Simulation summary

compound; space group; case; experiment; method; remark; result
monoclinic Na3Ag2AuCl6; C2/m, #12; -; -; GGA-PBEsol; -; volume 27.4 Å³/atom
trigonal Hf2Ti2CN3; P3m1, #156; -; -; optB88-vdW; -; volume 10.9 Å³/atom
MgCu3B; Amm2; -; -; rev-vdW-DF2; doubtful: it includes the strain energy of another functional's geometry; formation energy 0.19 eV/atom
TaMoSe3Te; P3m1; -; -; vdW-DF2; -; volume 25.8 Å³/atom
orthorhombic Ca2Au; Cmce, #64; +0.5% axial strain in the [100] direction; -; PET-OMat-S (machine-learned potential); without LO-TO splitting; highest zone-center phonon 169 cm-1
tetragonal Ni2ZrGe2; I4/mmm, #139; -; -; MACE-MPA-0 (machine-learned potential); without LO-TO splitting; highest zone-center phonon 262 cm-1
3R-molybdenum(IV) selenide; -; -; MoSe2 (3-layer polytype, R3m): optical gap = 1.51 eV (nanostructure, 2 layers, photoluminescence); HSE06+D3; -; calculated band gap 1.46 eV
ThSi2-type YSi2; I41/amd; +1.5% biaxial strain in the (001) plane, other dimensions held; -; HSE06; -; lowest optical phonon at the zone centre (negative if imaginary) 90.52 cm⁻¹
tetragonal ZrTiGe2O8; I-4, #82; -; -; r²SCAN; -; "density 5.722 g/cm³; mean distance to the nearest neighbour 1.821 Å; lattice constant a 4.783 Å; lattice constant c 10.46 Å; mean distance from Zr to its 8 nearest neighbours 2.194 Å; mean distance from Ti to its 8 nearest neighbours 2.123 Å"
orthorhombic yttrium indate; -; -; -; MACE-MPA-0 (machine-learned potential); -; lowest optical phonon at the zone centre (negative if imaginary) 50.84 cm⁻¹
orthorhombic SnZn3SSe3; Pmm2, #25; -; -; LDA; -; electron effective mass 0.30 m_e
cubic HfRuRhGa; F-43m, #216; (001)-plane biaxial strain: +3%; -; PET-OMat-S (machine-learned potential); -; "energy relative to the unstrained cell 27.94 meV/atom; mean in-plane stress, positive in tension 9.457 GPa"